Simulation summary

TaAgCuAl in P4mm was studied in SevenNet-0 (machine-learned potential) (remark: doubtful: it relaxed to a cell whose proportions differ from the given one's by over 8%), where its Voigt–Reuss–Hill shear modulus equals 38.56 GPa, its VRH-averaged elastic modulus E equals 107.0 GPa, its C11 equals 171.1 GPa, its C12 equals 147.8 GPa, its C13 equals 149.8 GPa and its C33 equals 192.0 GPa. Within DFT (PBE), cubic zinc sulphide is found to have a Voigt–Reuss–Hill shear modulus of 32.91 GPa, a VRH-averaged elastic modulus E of 85.09 GPa, a C11 of 95.33 GPa, a C12 of 54.99 GPa and a C44 of 45.69 GPa. As measured, it has a shear modulus of 33 GPa (cubic, polycrystal, 293 K), a Young's modulus of 74.5 GPa (zinc blende), a C11 of 104.6 GPa (zincblende, 300 K), a C12 of 67 GPa (cubic) and a C44 of 46.1 GPa (at room temperature, on a single crystal). BaAlGeH in P3m1 (under biaxial strain of +1% in the (0001) plane) was studied in DFT (PBEsol), where its Voigt–Reuss–Hill shear modulus equals 39.00 GPa, its VRH-averaged elastic modulus E equals 91.79 GPa, its C11 equals 121.8 GPa, its C12 equals 25.11 GPa and its C13 equals 23.99 GPa. rock-salt calcium selenide was studied in DFT (PBEsol), where its Voigt–Reuss–Hill shear modulus equals 34.86 GPa, its VRH-averaged elastic modulus E equals 85.55 GPa, its C11 equals 118.8 GPa, its C12 equals 18.97 GPa and its C44 equals 27.31 GPa. Within DFT (PBEsol), Ga2YN3 in I-4m2 is found to have a Voigt–Reuss–Hill shear modulus of 34.31 GPa, a VRH-averaged elastic modulus E of 95.77 GPa, a C11 of 270.6 GPa, a C12 of 60.68 GPa and a C13 of 126.9 GPa. MgZn2SSe2 in I-4m2 was studied in PET-OMat-S (machine-learned potential), where its Voigt–Reuss–Hill shear modulus equals 23.51 GPa, its VRH-averaged elastic modulus E equals 61.77 GPa, its C11 equals 94.67 GPa, its C12 equals 25.07 GPa, its C13 equals 45.14 GPa and its C33 equals 77.88 GPa. Within DFT (PBEsol), AlB2P3 in I-4m2 is found to have a Voigt–Reuss–Hill shear modulus of 92.25 GPa, a VRH-averaged elastic modulus E of 224.3 GPa, a C11 of 271.2 GPa, a C12 of 34.05 GPa and a C13 of 77.11 GPa. Within DFT (LDA), CdHgSe2 in P-4m2 is found to have a Voigt–Reuss–Hill shear modulus of 15.24 GPa, a VRH-averaged elastic modulus E of 42.03 GPa, a maximum phonon frequency at Γ (simulation cell) of 191.5 cm-1, a mixing energy relative to HgSe and CdSe in the F-43m structure of 4.198 meV atom⁻¹, a Hill-averaged Poisson ratio of 0.379 and a polycrystalline longitudinal sound velocity of 3.330 km/s.